Simulation summary

Q: What does r2SCAN+rVV10 give for monoclinic C6H16Cl4N2Pb in P2_1/c, No. 14?
A: The ΔEf is -0.39 eV atom⁻¹.

Q: What does DFT (r2SCAN) give for tetragonal Bi2YbO4I in P4/mmm, No. 123?
A: The conduction-band effective mass is 28.00 m₀.

Q: What does r2SCAN+rVV10 give for monoclinic BaTeSe3 in P2_1/m, No. 11?
A: The slope of Eg versus pressure is -58.3 meV/GPa, the computed ∂Eg/∂(ln V) is 1.38 eV, the computed hydrostatic deformation potential of the lowest direct gap (dE/d ln V) is 1.38 eV and the bulk modulus −V(∂P/∂V) is 23.7 GPa.

Q: What does r2SCAN+rVV10 shifted to the HSE06 gap give for TlSrTeBr in R3m?
A: The refractive index in the long-wavelength limit is 2.34, the electronic contribution to the dielectric constant is 5.45, the optical constant n at 589 nm is 2.52, the Δn(λ → ∞) is 0.024, the Δn at 589 nm is 0.042 and the optical absorption edge at 1 μm⁻¹ (direct transitions only) is 2.96 eV.

Q: What does DFT (r2SCAN) give for orthorhombic Cs2UO9P2 in Pmmn, No. 59?
A: The closest P–O contact distance is 1.48 Å, the closest U–O contact distance is 1.79 Å and the closest Cs–O contact distance is 3.04 Å.

Task: estimate the DFT (r2SCAN) result for monoclinic Ga2Pd8Sb in C2/m, No. 12.
Answer: D(EF) with spin-orbit interaction 0.39 per eV per atom

Q: What does DFT (r2SCAN) give for Ti4PtZn3 in Pmma?
A: The Bader partial charge averaged over Ti sites is 1.13 e, the Bader partial charge averaged over Pt sites is -2.12 e and the Bader partial charge averaged over Zn sites is -0.80 e.

Q: What does r2SCAN+rVV10 give for CsBiMgBr6 in P312?
A: The energy spacing of the two uppermost valence bands is 0.35 eV.

Q: What does DFT (r2SCAN) give for hexagonal Zn2Sr in P6/mmm, No. 191?
A: The Sr-site Vzz is -2.46 ×10²¹ V/m², the EFG asymmetry parameter η at the Sr site is 0.00, the magnitude of the Sr quadrupole coupling constant is 18.1 MHz, the highest Sr NQR frequency is 3.02 MHz, the Zn-site Vzz is 6.82 ×10²¹ V/m² and the EFG asymmetry parameter η at the Zn site is 0.00.

Q: What does hybrid DFT (HSE06) give for NaSrTbCl6 in P-31c (remark: 4f levels left out)?
A: The computed Eg^dir is 6.66 eV.

Q: What does DFT (r2SCAN) give for tetragonal AlZnPt2 in I4/mmm, No. 139 (remark: metallic, and in good metals electrons carry most of the heat)?
A: The Pugh ratio (K/G) is 2.58, the speed of sound (longitudinal) is 4.70 km/s, the shear wave velocity is 2.38 km/s, the mean sound velocity vm is 2.66 km/s, the Debye temperature is 327 K and the lower limit of lattice thermal conductivity is 0.90 W/m·K.

Task: estimate the DFT (r2SCAN) result for orthorhombic Fe3Ge in Pmmn, No. 59.
Answer: volume per atom 12.3 Å^3/atom
As measured, Fe3Ge (P63/mmc) has a volume of 12.21 Å³/atom (diffraction).

Task: estimate the DFT (r2SCAN) result for BaAg2GaF8 in P-1.
Answer: Ag 4d electron count per atom (filled states) 9.6, VBM-referenced center of mass of the occupied Ag 4d partial DOS -1.84 eV, Ba 5p electron count per atom (filled states) 5.9, VBM-referenced center of mass of the occupied Ba 5p partial DOS -10.59 eV, Ga 4s electron count per atom (filled states) 0.4 and VBM-referenced center of mass of the occupied Ga 4s partial DOS -6.86 eV

Q: What does DFT (r2SCAN) give for LaMgNiAl in Amm2?
A: The volume per atom is 20.5 Å^3/atom.

Task: estimate the r2SCAN+rVV10 result for orthorhombic Sr3GeO in Imma, No. 74.
Answer: Ge 4s electron count per atom (filled states) 1.7, VBM-referenced center of mass of the occupied Ge 4s partial DOS -7.43 eV, Ge 4p electron count per atom (filled states) 4.4, VBM-referenced center of mass of the occupied Ge 4p partial DOS -1.22 eV, O 2p electron count per atom (filled states) 5.4 and VBM-referenced center of mass of the occupied O 2p partial DOS -4.33 eV

Task: estimate the DFT (r2SCAN) result for cubic NiCaBa3 in Pm-3m, No. 221.
Answer: Re εr at 633 nm wavelength -7.1 and imaginary part of the dielectric function at 633 nm 10

Q: What does r2SCAN shifted to the HSE06 gap give for monoclinic TmDy2Rb3O6 in C2/m, No. 12?
A: The refractive index in the long-wavelength limit is 1.83, the electronic contribution to the dielectric constant is 3.34, the optical constant n at 589 nm is 1.86, the Δn(λ → ∞) is 0.060, the Δn at 589 nm is 0.064 and the Abbe number is 43.

Q: What does r2SCAN shifted to the HSE06 gap give for trigonal Ga3Sr3SbSi2O14 in P321, No. 150?
A: The optical absorption edge at 1 μm⁻¹ (direct transitions only) is 5.80 eV, the computed offset of the absorption onset above the band gap is 0.29 eV, the optical absorption edge at 10 μm⁻¹ (direct transitions only) is 6.33 eV, the direct-transition absorption coefficient α(589 nm) is 0.00 per μm and the ideal solar conversion efficiency of a 0.5 micron thick PV cell without phonon-assisted absorption is 0.0 %.

Task: estimate the DFT (r2SCAN) result for tetragonal Fe3VTi2 in P4/mmm, No. 123.
Answer: Ti-site Vzz -0.12 ×10²¹ V/m², EFG asymmetry parameter η at the Ti site 0.00, magnitude of the Ti quadrupole coupling constant 0.697 MHz, highest Ti NQR frequency 0.149 MHz, V-site Vzz -0.17 ×10²¹ V/m² and EFG asymmetry parameter η at the V site 0.00

Task: estimate the DFT (r2SCAN) result for Na3TbBi2S6 in C2/m.
Answer: hole effective mass at 2° from the a axis 0.38 m₀, hole effective mass along b 0.81 m₀ and hole effective mass at 2 degrees from the direction perpendicular to the ab plane 2.1 m₀

Task: estimate the DFT (r2SCAN) result for CaPtCuGa2 in P4/nmm.
Answer: volume per atom 18.3 Å^3/atom

Q: What does DFT (r2SCAN) give for orthorhombic Mg2O3H3Cl in Pnma, No. 62?
A: The ΔEf is -1.97 eV atom⁻¹.
Measurements on (Mg(OH)2)3MgCl2 (phase not stated) find a formation enthalpy of -3462.2 kJ/mol (298 K).

Q: What does DFT (r2SCAN) give for tetragonal La2SbO2 in I4/mmm, No. 139?
A: The La 5d electron count per atom (filled states) is 1.4, the barycentre of the filled part of the La 5d band referenced to the Fermi energy is -3.73 eV, the La 4f electron count per atom (filled states) is 0.2, the barycentre of the filled part of the La 4f band referenced to the Fermi energy is -3.09 eV, the Sb 5s electron count per atom (filled states) is 1.7 and the barycentre of the filled part of the Sb 5s band referenced to the Fermi energy is -8.46 eV.

Q: What does DFT (r2SCAN) give for W3Ru3Pt2 in Pmmm?
A: The small-sphere absorption in water over the 400–700 nm range is 8.3 μm²/μm³ and the small-sphere absorption in water over the 700–1350 nm range is 2.8 μm²/μm³.

Task: estimate the DFT (r2SCAN) result for Sr2ScRh4As3 in P-4m2.
Answer: As 4p electron count per atom (filled states) 3.8 and barycentre of the filled part of the As 4p band referenced to the Fermi energy -4.11 eV

Task: estimate the DFT (r2SCAN) result for tetragonal RbCO in I4/mmm, No. 139.
Answer: ab-plane effective electron mass 0.51 m₀ and effective electron mass in the c direction 1.1 m₀

Task: estimate the DFT (r2SCAN) result for tetragonal AlMg2La5 in I4/mmm, No. 139.
Answer: Bader partial charge averaged over La sites 0.49 e, Bader partial charge averaged over Mg sites -0.41 e and Bader partial charge averaged over Al sites -1.62 e

Task: estimate the r2SCAN+U+rVV10 result for CsCrVI6 in P312.
Answer: Cs-site Vzz -6.14 ×10²¹ V/m², EFG asymmetry parameter η at the Cs site 0.00, magnitude of the Cs quadrupole coupling constant 0.510 MHz, highest Cs NQR frequency 0.109 MHz, Cr-site Vzz 0.26 ×10²¹ V/m² and EFG asymmetry parameter η at the Cr site 0.00

Q: What does DFT (r2SCAN) give for rhombohedral Co10Mn4VGe5 in R-3m, No. 166?
A: The net magnetization is 1.15 Bohr magnetons per atom.

Task: estimate the r2SCAN+U result for monoclinic NiCs2AtO6 in C2/m, No. 12.
Answer: conduction-band effective mass 13.00 m₀

Q: What does DFT (r2SCAN) give for tetragonal ZnIr3Hf4 in I4/mmm, No. 139?
A: The modulus of rigidity (G) is 52.3 GPa, the Young's modulus (Y) is 142 GPa, the Poisson's coefficient ν is 0.36, the ρ is 15.8 g/cc, the bulk modulus −V(∂P/∂V) is 163 GPa and the universal anisotropy index (5G_V/GR + KV/KR − 6) is 0.26.

Task: estimate the DFT (r2SCAN) result for HfFeCoB2 in I-4m2.
Answer: Re εr at 633 nm wavelength -0.61 and imaginary part of the dielectric function at 633 nm 20